Computed values

Within PBE+U, CoFeF6 [P21/c] is found to have a formation energy per atom of -2.40 eV atom⁻¹. FePd3C [R-3m] was studied in DFT-r2SCAN, where its formation energy per atom equals 0.34 eV atom⁻¹. cubic NaClO4 was studied in DFT-r2SCAN, where its formation energy per atom equals -0.51 eV atom⁻¹. Measurements on NaClO4 (Cmcm) find a formation enthalpy of -383 kJ/mol, or -0.661 eV per atom (at 298 K, by solution calorimetry). MgP2O6 [I-42m] was studied in DFT-r2SCAN, where its formation energy per atom equals -2.54 eV atom⁻¹. ZnCN2 [R-3m] was studied in DFT-r2SCAN, where its formation energy per atom equals -0.10 eV atom⁻¹. Ca2BN2Cl [R-3m] was studied in DFT-HSE06, where its formation energy per atom equals -1.59 eV atom⁻¹. MnFe2ReO6 [R3] was studied in r2SCAN+U, where its formation energy per atom equals -1.72 eV atom⁻¹. ordered Na0.5Li1.5SO4 [P1] was studied in DFT-HSE06, where its formation energy per atom equals -1.94 eV atom⁻¹.